r²SCAN gives Pd<sub>3</sub>Bi<sub>2</sub>S<sub>2</sub> in I2<sub>1</sub>3, No. 199 an atomic volume of 21.1 A^3/atom.

r²SCAN gives Na<sub>7</sub>Dy<sub>3</sub>Cl<sub>16</sub> in P-1, No. 2 an atomic volume of 26.9 A^3/atom.

r²SCAN gives KCu<sub>3</sub>S<sub>2</sub> in P-3m1, No. 164 an atomic volume of 23.3 A^3/atom. When KCu3S2 (C2/m) is measured, the volume is 18.23 Å³/atom (diffraction).

r²SCAN gives SrY<sub>2</sub>S<sub>4</sub> in Fd-3m, No. 227 an atomic volume of 28.5 A^3/atom.

r²SCAN gives DyPdSi in Pnma an atomic volume of 18.6 A^3/atom.

PBE predicts that Ba<sub>3</sub>Ga<sub>2</sub>Al<sub>6</sub> in I4/mmm, No. 139 has an atomic volume of 26.2 A^3/atom.

optB86b-vdW predicts that Nb<sub>2</sub>SeS<sub>3</sub> in Pm, No. 6 has an atomic volume of 20.0 A^3/atom.

r²SCAN predicts that KNaMg<sub>2</sub>H<sub>6</sub> in Fm-3m, No. 225 has an atomic volume of 11.9 A^3/atom.

r2SCAN+rVV10 gives Pb<sub>2</sub>Ti<sub>7</sub>SnO<sub>20</sub> in Cmm2, No. 35 an atomic volume of 11.2 A^3/atom.

r2SCAN+rVV10 predicts that AuAg2TlTe2 in C2/m has an atomic volume of 26.4 A^3/atom.

r2SCAN+rVV10 gives LiZnSbS4 in I-4 an atomic volume of 23.0 A^3/atom.

r²SCAN predicts that LaPd<sub>2</sub>Ga in Pnma, No. 62 has an atomic volume of 19.9 A^3/atom.

r2SCAN+rVV10 predicts that Ba<sub>3</sub>BiBO<sub>3</sub> in P6<sub>3</sub>/mmc, No. 194 has an atomic volume of 24.9 A^3/atom.

r2SCAN+D4 predicts that niobium dioxide chloride in P2<sub>1</sub>/m, No. 11 has an atomic volume of 18.5 A^3/atom.

r²SCAN gives SrCa<sub>2</sub>N<sub>2</sub> in P-3m1, No. 164 an atomic volume of 18.4 A^3/atom.

r²SCAN gives SiBS<sub>3</sub> in P-3, No. 147 an atomic volume of 21.0 A^3/atom.

r2SCAN+rVV10 predicts that Au<sub>3</sub>ScO<sub>6</sub> in P-3m1, No. 164 has an atomic volume of 13.4 A^3/atom.

PBEsol predicts that HfIr3B4 in P63/m has an atomic volume of 10.8 A^3/atom. Measurements on HfIr3B4 (P63/m) find a volume of 10.75 Å³/atom (diffraction).

r²SCAN predicts that Pd<sub>3</sub>H<sub>2</sub> in P-3m1, No. 164 has an atomic volume of 10.4 A^3/atom.

r2SCAN+rVV10 gives HfGeS4 in C2/m an atomic volume of 23.2 A^3/atom.

r²SCAN gives cubic BaMoO<sub>3</sub> an atomic volume of 13.3 A^3/atom.

r²SCAN predicts that LaMo<sub>3</sub>B<sub>3</sub> in Pm-3n, No. 223 has an atomic volume of 15.7 A^3/atom.

r²SCAN gives LuRu<sub>3</sub>B<sub>2</sub> in P6/mmm, No. 191 an atomic volume of 12.9 A^3/atom. As measured, it has a volume of 12.88 Å³/atom (diffraction).

r²SCAN predicts that monoclinic cobalt diantimonide has an atomic volume of 20.1 A^3/atom.

r²SCAN gives LaBiUO<sub>6</sub> in P3m1, No. 156 an atomic volume of 14.2 A^3/atom.

r2SCAN+rVV10 gives SrAuBi in P6<sub>3</sub>mc, No. 186 an atomic volume of 29.1 A^3/atom. As measured, SrAuBi (P63/mmc) has a volume of 28.80 Å³/atom (diffraction).

r2SCAN+rVV10 predicts that NbS<sub>2</sub>Br<sub>2</sub> in P-1, No. 2 has an atomic volume of 24.5 A^3/atom.

HSE06+D3 predicts that W<sub>2</sub>Se<sub>2</sub>IBr in P-4m2, No. 115 has an atomic volume of 21.8 A^3/atom.

r²SCAN gives antimony pentoxide in C2/c, No. 15 an atomic volume of 11.5 A^3/atom. As measured, Sb2O5 (C2/c) has a volume of 11.37 Å³/atom (diffraction).

r2SCAN+U predicts that Sr<sub>2</sub>MnFeO<sub>6</sub> in R-3m, No. 166 has an atomic volume of 11.6 A^3/atom.

r²SCAN predicts that NiThN<sub>2</sub> in I4/mcm, No. 140 has an atomic volume of 12.8 A^3/atom.

r²SCAN predicts that CsLiCl<sub>2</sub> in P4/nmm, No. 129 has an atomic volume of 28.7 A^3/atom.